Simulation summary

CuNi<sub>4</sub>Sb<sub>3</sub>Y<sub>2</sub> [P-4m2, tetragonal] / r2SCAN / V/N: 17.9 A^3/atom
Al<sub>11</sub>Ba<sub>28</sub> [Imm2, orthorhombic] / r2SCAN / V/N: 45.2 A^3/atom
BrCu<sub>6</sub>O<sub>8</sub>Tl [Fm-3m, cubic] / r2SCAN / V/N: 12.1 A^3/atom
B<sub>4</sub>C<sub>3</sub>Fe<sub>4</sub>Y<sub>3</sub> [I4/mmm, tetragonal] / r2SCAN / V/N: 12.0 A^3/atom
RbClF4 [I4/mcm] / r2SCAN / V/N: 18.7 A^3/atom
Ag<sub>7</sub>AlAu<sub>3</sub> [P3m1, trigonal] / r2SCAN / V/N: 18.1 A^3/atom
TbTiGe [P4/nmm] / r2SCAN / V/N: 21.2 A^3/atom; vs observed: volume 21.07 Å³/atom (diffraction)
F<sub>22</sub>Hf<sub>3</sub>Sr<sub>5</sub> [P2<sub>1</sub>2<sub>1</sub>2, orthorhombic] / r2SCAN / V/N: 13.4 A^3/atom
BaO<sub>16</sub>Ti<sub>8</sub> [C2/c, monoclinic] / r2SCAN+U / V/N: 12.3 A^3/atom
Ac<sub>2</sub>K<sub>3</sub>O<sub>6</sub>Tl [C2/m, monoclinic] / r2SCAN / V/N: 18.7 A^3/atom
Fe<sub>6</sub>HfTi<sub>5</sub> [Cmmm, orthorhombic] / r2SCAN / V/N: 13.1 A^3/atom
NaTlCd2Cl6 [C2/c] / r2SCAN+rVV10 / V/N: 28.6 A^3/atom
CuGa<sub>4</sub>Sc<sub>5</sub> [P4/mmm, tetragonal] / r2SCAN / V/N: 18.3 A^3/atom
Al<sub>4</sub>FeIr<sub>3</sub> [P4/mmm, tetragonal] / r2SCAN / V/N: 12.9 A^3/atom
K<sub>2</sub>LaO<sub>4</sub>Pu [P2/m, monoclinic] / r2SCAN+U / V/N: 18.0 A^3/atom
B<sub>3</sub>H<sub>3</sub>O<sub>7</sub>Zn [P2<sub>1</sub>/c, monoclinic] / r2SCAN / V/N: 8.8 A^3/atom
BaNi2In9 [P6/mmm] / r2SCAN / V/N: 24.1 A^3/atom
Cu<sub>11</sub>Zn [P2/m, monoclinic] / r2SCAN / V/N: 11.6 A^3/atom
Ge<sub>4</sub>Mn<sub>4</sub>Ti<sub>3</sub> [Immm, orthorhombic] / r2SCAN / V/N: 15.2 A^3/atom
GaPtY<sub>2</sub> [P4/mmm, tetragonal] / r2SCAN / V/N: 22.0 A^3/atom
SnGe2Se6 [C2/c] / r2SCAN+rVV10 / V/N: 28.1 A^3/atom
Ag<sub>6</sub>Si [P4/mmm, tetragonal] / r2SCAN / V/N: 17.7 A^3/atom
CLi<sub>3</sub>NiO<sub>7</sub>P [P2<sub>1</sub>/m, monoclinic] / r2SCAN+U / V/N: 9.9 A^3/atom
SnSr<sub>2</sub> [Pnma, orthorhombic] / r2SCAN / V/N: 38.3 A^3/atom; vs observed: volume 37.94 Å³/atom (diffraction)